Compound, Space group, System, Functional, Remark, Highest Γ-point phonon frequency [cm^-1], experimental value
AlB2P3, P3m1, under uniaxial strain of -1.5% in the [0001] direction, PBEsol, without LO-TO splitting, 770, -
TaMo5, Cmmm, +1% isotropic strain within the (001) plane, PBEsol, without LO-TO splitting, 266, -
ordered Ga0.5Al0.5Sb, Pmm2, -, PBEsol, without LO-TO splitting, 324, -
MgHfPtZn, F-43m, under an applied pressure of 10 GPa, SevenNet-l3i5 (machine-learned potential), without LO-TO splitting, 312, -
ordered Al0.5In0.25Ga0.25N, Amm2, -, LDA, without LO-TO splitting, 737, -
MgScPt, I4mm, -, PET-OMat-S (machine-learned potential), without LO-TO splitting, 321, -
GaBiCl6, P312, -, HSE06+D3, without LO-TO splitting, 277, -
ringwoodite (Mg2SiO4), -, under uniaxial strain of +3% in the [111] direction, r2SCAN, without LO-TO splitting, 824, unstrained Mg2SiO4 (Fd-3m): highest zone-centre phonon = 834 cm⁻¹ (Raman)
Co6Zn3Si2Ge, Cmmm, "(001) in-plane biaxial strain of +2%, no out-of-plane cell relaxation", PBEsol, without LO-TO splitting, 354, -
Na3Sr3AsSb2, P-62m, -, PET-OMat-S (machine-learned potential), without LO-TO splitting, 194, -
SrMgPdZn, R3m, -, HSE06, without LO-TO splitting, 285, -
Hf2TiS6, P-3m1, -, HSE06+D3, without LO-TO splitting, 375, -
Li2SnF6, P-31m, -, PBEsol, without LO-TO splitting, 550, -
SnSb2Te4, R-3m, -2.4% biaxial strain in the (0001) plane, rVV10, without LO-TO splitting, 161, unstrained SnSb2Te4 (R-3m): highest zone-centre phonon = 160.9 cm⁻¹ (Raman scattering)
Ca2MgO3, Immm, -, PBEsol, without LO-TO splitting, 466, -
Pb5SnS4Se2, P-3m1, -, SOGGA, without LO-TO splitting, 228, -
Ga6P2As3Sb, P3m1, -, r2SCAN, without LO-TO splitting, 367, -
SrAg6F8, R-3, -1.5% uniaxial strain along [1-100], r2SCAN, without LO-TO splitting, 366, -
Zr2Cu3In2, R-3m, -, PBEsol, without LO-TO splitting, 205, -
EuC2, I4/mmm, -, SevenNet-0 (machine-learned potential), without LO-TO splitting, 1798, "EuC2 (C2/c): highest zone-centre phonon = 1837 cm⁻¹ (powder, Raman)"
PtAlF6, C2/m, -, vdW-DF-cx, without LO-TO splitting, 652, -
Ba2AlNbO6, P4/mmm, -, PBEsol, without LO-TO splitting, 684, -
RbCaAt3, P6_3/mmc, -, r2SCAN+D3(BJ)-ATM, without LO-TO splitting, 233, -
RbNa2SbSeS3, Cm, -, PET-OMAD-S+D3(BJ) (machine-learned potential), without LO-TO splitting, 375, -
Sr2FeAgO6, R-3, -, PBEsol, without LO-TO splitting, 602, -
ilmenite-type ZnSnO3, R-3, -, r2SCAN, without LO-TO splitting, 633, -
ordered Hg0.2Zn0.8Te, R3m, -, MACE-MPA-0 (machine-learned potential), without LO-TO splitting, 178, -
CsBr2, C2/m, -, PBE0, without LO-TO splitting, 249, -
BCl3, P6_3/m, under an applied pressure of 4 GPa, vdW-DF3-opt2, without LO-TO splitting, 913, -
chalcopyrite CuGaS2, I-42d, -, PET-MAD-S 1.6 (machine-learned potential), without LO-TO splitting, 347, "highest zone-centre phonon = 372 cm⁻¹ (chalcopyrite, Raman spectroscopy)"
MgHg5Se4Te2, P3m1, -, SG4, without LO-TO splitting, 250, -
ordered Ta5Mo0.5W0.5, C2/m, +0.75% isotropic strain within the (001) plane, EAM (force field), without LO-TO splitting, 197, -